Computed values

formula & symmetry & system & experiment & functional & average volume per atom [Å³ per atom] \\
\hline
InGaSbAs & #160 & - & - & r²SCAN & 28.9 \\
In$_{3}$Te$_{2}$S & #164 & - & - & PBEsol & 26.7 \\
ordered MoS$_{1.5}$Te$_{0.5}$ & #156 & - & - & rVV10 & 20.3 \\
CuInAl & #216 & - & - & SCAN & 17.8 \\
rock-salt MgO & - & - & volume = 9.35 Å³/atom (300 K, diffraction) & CHGNet 0.3.0 (machine-learned potential) & 9.6 \\
CuPt-ordered GaAs$_{0.5}$Sb$_{0.5}$ & - & -1% uniaxial strain along [1-100] & - & MACE-MPA-0 (machine-learned potential) & 26.7 \\
Cd5S3Se2 & R3m & +2% biaxial strain in the (0001) plane & - & PET-MAD-S 1.6 (machine-learned potential) & 27.3 \\
ordered In$_{0.75}$Ga$_{0.25}$Te & #8 & - & - & PBE+D3(BJ) & 33.8 \\
CuIr$_{2}$P$_{2}$I$_{2}$ & #216 & - & - & PBE & 22.8 \\
Ge$_{3}$Si$_{2}$C & #8 & - & - & PBEsol & 19.0 \\
Sc$_{3}$In$_{2}$Al$_{3}$N$_{8}$ & #8 & - & - & PBE & 10.9 \\
lisitsynite (KBSi$_{2}$O$_{6}$) & - & - & volume = 12.23 Å³/atom (diffraction) & r²SCAN+D3(BJ)-ATM & 12.1 \\
ordered Ta$_{0.2}$Nb$_{0.8}$N & #166 & at 4 GPa & - & SevenNet-0 (machine-learned potential) & 10.9 \\
ZnMn2Ti2O8 & Cmce & - & - & PBE+U & 11.8 \\
CrFeO$_{3}$ & #161 & +1% biaxial strain in the (0001) plane & - & SevenNet-0 (machine-learned potential) & 10.5 \\
Sn2ZnSe3 & P-3m1 & - & - & PET-OMAD-S (machine-learned potential) & 23.4 \\